First-principles data

Q: What does DFT-PBEsol give for W3V (space group Cmmm, #65) ((001) plane strained biaxially by +1%, remaining dimensions unchanged)?
A: The average nearest-neighbor distance ⟨dNN⟩ is 2.664 angstrom, the d_min(W–first shell) is 2.640 angstrom and the d_max from W to its first coordination shell is 3.166 angstrom.

Q: What does DFT-PBE give for Co4Rh (space group R-3m, #166) (+1.5% axial strain in the [0001] direction)?
A: The net magnetization is 1.45 Bohr magnetons per atom.

Task: estimate the DFT-PBEsol result for Cu2TaTi (space group Pmmm, #47).
Answer: density 10.47 g cm⁻³, average nearest-neighbor distance ⟨dNN⟩ 2.672 angstrom, lattice parameter a 2.743 angstrom, unit-cell parameter b 3.822 angstrom, unit cell dimension c 5.384 angstrom and average distance from the Cu site to its 12 nearest neighbors 2.713 angstrom

Task: estimate the WC result for a nanosheet of InSbSe2Te.
Answer: mean in-plane stiffness (2D Young's modulus) 56.85 N/m

Task: estimate the PET-OMat-S+D3(BJ) (machine-learned potential) result for ferroselite (FeSe2).
Answer: incompressibility 139 GPa
In experiments on FeSe2 (Pnnm), the bulk modulus is 114.1 GPa (marcasite, single crystal, 298 K, third-order Birch-Murnaghan fit, K0' fixed at 4.6, single-crystal X-ray diffraction).

Q: What does PET-OMat-S (machine-learned potential) give for NbSi2C2Sn (space group P3m1, #156)?
A: The second-order elastic constant C11 is 165.7 GPa, the second-order elastic constant C12 is 125.4 GPa, the second-order elastic constant C13 is 80.82 GPa, the second-order elastic constant C33 is 331.6 GPa and the second-order elastic constant C44 is -126.5 GPa.

Q: What does DFT-HSE06 give for Bi3SbTe6 (space group Pm, #6) (-1.2% axial strain in the [100] direction)?
A: The calculated Eg (direct) is 0.725 eV.

Q: What does PET-OMAD-S (machine-learned potential) give for HgCdSSe (space group P3m1, #156) ((0001) plane strained biaxially by -3%, remaining dimensions unchanged)?
A: The energy difference ΔE with respect to the unstrained lattice is 19.67 meV atom⁻¹ and the average of the two in-plane principal stresses (tension taken as positive) is -4.176 GPa.

Task: estimate the r2SCAN+D3(BJ) result for MoTiS4 (space group P-6m2, #187) (ε_biax = +3% in the (0001) plane) (remark: doubtful).
Answer: average DOS within approximately ±0.2 eV of the Fermi level 0.195 states/eV per atom

Q: What does HSE06@PBE give for rock-salt GaN (space group Fm-3m)?
A: The calculated Eg (direct) is 3.437 eV.
In experiments on GaN (2H, P63mc), the band gap is 3.4 eV.

Q: What does DFT-PBEsol give for Al2S3 (space group Cc, #9)?
A: The minimum optical phonon frequency ω_min at the Γ point (imaginary modes negative) is 71.40 cm-1, the mean electronic dielectric constant ε∞ is 5.134 and the static refractive index n(0) averaged over directions is 2.266.

Task: estimate the revPBE+D3(BJ) result for 4H-ZnS (space group P63mc) (-1.5% biaxial strain in the (0001) plane).
Answer: V/N 18.7 Å^3/atom
Experimentally, unstrained ZnS (4-layer polytype, P63mc) has a volume of 19.81 Å³/atom (diffraction).

Task: estimate the PBE+D3(BJ) result for BiAgAsI (space group R3m, #160).
Answer: minimum optical phonon frequency ω_min at the Γ point (imaginary modes negative) 52.75 cm-1

Q: What does DFT-PBEsol give for Li4NCl (space group R-3m, #166) ((0001) plane strained biaxially by -3%, remaining dimensions unchanged)?
A: The me* is 0.41 m_e.

Q: What does GW (G0W0@LDA) give for 2H-SnS2 (space group P-3m1, #164)?
A: The calculated Eg (direct) is 2.581 eV.
As measured, it has a smallest direct gap of 2.88 eV (CdI2 type (C6), direct transition, optical absorption).

Q: What does DFT-PBEsol give for high-temperature hexagonal CuCsCl3?
A: The net magnetization is 0.20 Bohr magnetons per atom.

Q: What does DFT-PBE give for NiLi2H4 (space group I4/mmm, #139)?
A: The formation energy from the elements is -0.27 eV atom⁻¹.

Q: What does DFT-PBEsol give for NiAg2Al3 (space group P4/mmm) (+0.75% biaxial strain in the (001) plane)?
A: The V/N is 14.6 Å^3/atom.

Q: What does PBE+D3(BJ) give for InAg7O4 (space group P2/m)?
A: The V/N is 18.3 Å^3/atom.

Q: What does PBE+U give for V2Pb3Ge4O14 (space group P321, #150)?
A: The lattice parameter a is 8.710 angstrom and the unit cell dimension c is 4.930 angstrom.

Task: estimate the DFT-PBE result for Ta2O5 (space group Pbam, #55).
Answer: calculated Eg (direct) 2.949 eV
As measured, Ta2O5 (Amm2) has a band gap of 4.0 eV (powder, diffuse reflectance).

Task: estimate the DFT-PBE result for rhombohedral Sb.
Answer: density 6.354 g cm⁻³, average nearest-neighbor distance ⟨dNN⟩ 2.953 angstrom, lattice parameter a 4.380 angstrom, unit cell dimension c 11.49 angstrom and average distance from the Sb site to its 3 nearest neighbors 2.953 angstrom
As measured, it has a density of 6.69 g/cm³ (300 K) and a = 4.307, c = 11.273 Å (rhombohedral, hexagonal axes).

Q: What does DFT-r2SCAN give for Ge3C (space group C2/m, #12) (ε_biax = +1% in the (010) plane)?
A: The average DOS within approximately ±0.2 eV of the Fermi level is 0.049 states/eV per atom, the energy difference ΔE with respect to the unstrained lattice is 2.551 meV atom⁻¹ and the average of the two in-plane principal stresses (tension taken as positive) is 2.387 GPa.

Q: What does DFT-r2SCAN give for C40 Sn2Hf ((0001) plane strained biaxially by +2.4%, remaining dimensions unchanged)?
A: The average DOS within approximately ±0.2 eV of the Fermi level is 0.407 states/eV per atom and the average of the two in-plane principal stresses (tension taken as positive) is 5.058 GPa.